ordered Sc0.5Ga0.5YN2 (space group Cmmm, No. 65) by HLE17 => calculated smallest direct gap 1.131 eV
ordered MgSb1.5As0.5 (space group C2, No. 5) by r²SCAN => calculated smallest direct gap 1.120 eV
RbZnSbCl6 (space group P312, No. 149) by HSE => calculated smallest direct gap 4.335 eV
CsLi2BiBr6 (space group R-3, No. 148), (10-10) biaxial strain, ε = +0.5% by MS1 => calculated smallest direct gap 3.741 eV
InBr (space group Cmcm, No. 63) by HSE => calculated smallest direct gap 2.038 eV [measured: smallest direct gap = 2.33 eV (2 K, polarised reflection)]
ordered Sc0.25Al0.75N (space group P3m1, No. 156) by r²SCAN => calculated smallest direct gap 3.384 eV
Ga2Ge2O7 (space group C2/m, No. 12), lattice fixed to that of Sc2Ge2O7 by GGA-PBEsol => calculated smallest direct gap 1.720 eV
Ca2AgO6I (space group R3), +1.5% uniaxial strain along [1-100] by evGW0@r²SCAN => calculated smallest direct gap 3.882 eV
Sn2AlNbO6 (space group Pmm2, No. 25) by HSE12 => calculated smallest direct gap 2.482 eV
Tl2HSI (space group P4mm, No. 99) by GGA-PBEsol => calculated smallest direct gap 1.258 eV
HfZrO4 (space group Pmmn), +0.75% shear strain between [010] and [100] by HSE => calculated smallest direct gap 5.900 eV
SnNb2O6 (space group C2/c, No. 15), (001) biaxial strain, ε = -3% by DD-PBE0 => calculated smallest direct gap 2.640 eV